Calculated properties

compound, symmetry, case, functional, result, observed
C4H8N10O8, P-1, -1.6% biaxial strain in the (010) plane, LDA, calculated smallest direct gap 2.659 eV, -
CrAlF6, P4/mmm, "ordered, space group P4/mmm, 67% unlike pairs", r2SCAN+rVV10, net magnetic moment 0.4 μB/atom, -
Zr5Ru4Co, P4/mmm, at 12 GPa, r2SCAN, change in volume -5.586 %, -
Sc8AsP5Te2, Immm, -, r2SCAN, calculated band gap 0.0 eV, -
ZrCo2Sb2, P-3m1, at 3 GPa, r2SCAN, lattice constant a 4.295 Å; lattice constant c 5.575 Å; density 8.440 g/cm³; mean distance to the nearest neighbour 2.572 Å; shortest distance from Sb to its first shell of neighbours 2.520 Å; longest distance from Sb to its first shell of neighbours 2.621 Å, -
Al5BP6, C2/m, -, SevenNet-0 (machine-learned potential), formation energy -0.2 eV/atom, -
LuAuO2, R-3m, -, vdW-DF-C09, volume 16 Å³/atom, -
BeSnPSb, Cc, cell parameters taken from BeSnPAs, HSE06, calculated smallest direct gap 0.579 eV, -
NiAgCuAl, Pmmm, "+3% biaxial strain in the (001) plane, other dimensions held", PET-MAD-S 1.6 (machine-learned potential), "energy relative to the unstrained cell 20.95 meV/atom; mean in-plane stress, positive in tension 7.949 GPa", -
wurtzite cadmium(II) oxide, -, initial space group Cmc21, PBEsol, volume 16 Å³/atom, CdO (Fm-3m): volume 12.94 Å³/atom (diffraction)
RhPS, Pmn21, -, revTPSS, volume 15 Å³/atom, -
IrPt, R-3m, -, PET-OMAD-S (machine-learned potential), shear modulus (Hill average) 147.7 GPa; Young's modulus (Hill average) 379.5 GPa; energy relative to the I41/amd structure 4.87 meV/atom; Poisson's ratio (Hill average) 0.284; longitudinal speed of sound in a polycrystal 4.707 km/s; transverse speed of sound in a polycrystal 2.583 km/s, -
CrPd2, P21/m, -, PBEsol, lattice constant a 3.760 Å; lattice constant b 3.907 Å; lattice constant c 6.032 Å; density 10.44 g/cm³; mean distance to the nearest neighbour 2.642 Å; β of the conventional cell 108.0 °, -
Mo4AlGeC2, P-6m2, "+2.4% biaxial strain in the (10-10) plane, other dimensions held", HSEsol, calculated band gap 0.0 eV, -
K2TeBr4I2, C2/m, -, PET-MAD-S 1.6+D3(BJ) (machine-learned potential), formation energy -1.3 eV/atom, -
cesium hexabromotantalate(V) (CsTaBr6), R-3, -, PBEsol, density 4.432 g/cm³; mean distance to the nearest neighbour 2.666 Å; lattice constant a 7.225 Å; lattice constant c 19.72 Å; mean distance from the Br site to its first shell of neighbours 2.515 Å, -